Computed values

## MgPt4Ni4 (I4/mmm, #139)
MACE-MPA-0 (machine-learned potential) results
formation energy per atom: -0.21 eV/atom

## CoGeTe (Pbca, #61), (001) face, slab thickness = 5.5 Å
r²SCAN results
γ_surf: 0.75 J/m2

## Zr2TaSi2 (P4/mbm, #127), (100) face, slab thickness = 13.7 Å
r²SCAN results
γ_surf: 2.71 J/m2

## Rh4Co (I4/m, #87), (110) face, slab thickness = 8.3 Å
vdW-DF-C09 results
work function: 4.60 eV

## Mg2Rh (Cmcm, #63), (110) face, slab thickness = 12.4 Å
r2SCAN+rVV10 results
work function: 3.60 eV

## LiAuH2 (R-3m), (11-20) surface, 4.7 Å film
rev-vdW-DF2 results
electron affinity χ: 3.65 eV

## In2Al2PAs3 (Amm2), Sn substituting for As (site 1 of 2), 1 in 12
GGA-PBEsol results
substitution energy E_sub: 1.80 eV

## Ag2S3 (Fdd2), (100) surface, 15.0 Å film
r²SCAN results
electron affinity χ: 4.31 eV

## tetragonal rutile SnO2, (101) face, slab thickness = 13.3 Å
PBEsol+D3(BJ) results
ionisation energy: 7.02 eV
experiment: SnO2 (rutile, P42/mnm): ionisation energy = 8.5 eV

## La2AgBi (P4/mmm, #123), Cd substitutional on Ag (CdAg), 1 of 8 replaced
r²SCAN results
density of states N(E) averaged over approximately EF ± 0.4 eV: 0.840 states/eV per atom

## RbLaSe2 (R-3m, #166), (11-20) face, slab thickness = 13.2 Å
optB88-vdW results
calculated minimum vertical band gap: 2.033 eV

## YPd3Ga4 (P4/mmm, #123)
GGA-PBEsol results
B0: 113 GPa

## CdHgS2 (P-4m2, #115), (100) face, slab thickness = 10.4 Å
HISS results
calculated energy gap: 2.18 eV

## LaVO4 (P21/c, #14), Cd substitutional on vanadium (Cd(V)), 1 of 4 replaced
GGA-PBEsol results
total magnetic moment per cell: 3 Bohr magnetons
max. atomic spin moment ms: 0.848 Bohr magnetons

## Ag3Cu2 (R-3m, #166)
r2SCAN+D4 results
V/N: 14.9 Å³/atom

## Ga3B2NP4 (R3m, #160), (11-20) face, slab thickness = 6.9 Å
HISS+SOC results
ionisation energy: 5.98 eV

## Ti2TaB6 (P6/mmm, #191), P substitutional on B (PB), 1 of 18 replaced
r2SCAN+SOC results
substitution energy E_sub: 3.42 eV

## InAl4As3Sb2 (C2, #5)
r²SCAN results
formation energy per atom: -0.43 eV/atom

## Nb2VRh (P42/mmc, #131), W substitutional on vanadium (W(V)), 1 of 8 replaced
vdW-DF2 results
density of states N(E) averaged over approximately EF ± 0.4 eV: 1.105 states/eV per atom

## Ge5Si7 (P-4m2), Sn substituting for Si (site 1 of 4), 1 in 28
PET-OMat-S (machine-learned potential) results
substitution energy E_sub: 0.39 eV

## Rb2PdBr2ClI (Amm2, #38)
HSE results
calculated energy gap: 2.40 eV

## Zr2MoB6 (P6/mmm), (10-10) surface, 9.3 Å film
r2SCAN+SOC results
density of states N(E) averaged over approximately EF ± 0.2 eV: 0.296 states/eV per atom

## Sc3In3Al2N8 (P3m1, #156), Zn substitutional on Al (ZnAl) (site 2 of 2), 1 of 4 replaced
GGA-PBEsol results
total magnetic moment per cell: 1 Bohr magnetons
max. atomic spin moment ms: 0.190 Bohr magnetons

## Sc3Ru2Au (P4/mmm, #123), neutral C interstitial defect (C(i)), supercell of 24 atoms
MS-PBEl results
density of states N(E) averaged over approximately EF ± 0.4 eV: 0.415 states/eV per atom

## HfZr2CN2 (I4/mmm)
MS0 results
remark: doubtful: it includes the strain energy of another functional's geometry
formation energy per atom: -1.56 eV/atom

## Ca5As4P4 (C2/m, #12), (010) face, slab thickness = 6.0 Å
HSE results
ionisation energy: 3.67 eV

## CdZn2STe2 (C222, #21)
r²SCAN results
formation energy per atom: -0.47 eV/atom

## KNaPH (P3m1, #156), (11-20) face, slab thickness = 9.9 Å
HISS results
remark: doubtful: it includes the strain energy of another functional's geometry
γ_surf: 0.42 J/m2

## Tl2SeBr6 (I4/m, #87), neutral Se monovacancy (VSe), 36-atom supercell, referenced to the pure elements
r²SCAN results
E_f: 2.51 eV

## rhombohedral LaNiO3, P substitutional on Ni (PNi), 1 of 8 replaced
GGA-PBEsol results
remark: doubtful
substitution energy E_sub: -3.67 eV

## SiS2 (P21/c, #14), Bi substitutional on S (BiS) (site 2 of 2), 1 of 24 replaced
HSE06+D3(BJ) results
calculated largest eigenvalue gap in the neighborhood of the Fermi level: 1.506 eV
calculated HOMO-LUMO gap: 1.506 eV
total magnetic moment per cell: 1 Bohr magnetons
max. atomic spin moment ms: 0.325 Bohr magnetons

## SrGaP (Pnma, #62), As substitutional on P (AsP), 1 of 8 replaced
MACE-MPA-0 (machine-learned potential) results
substitution energy E_sub: 0.08 eV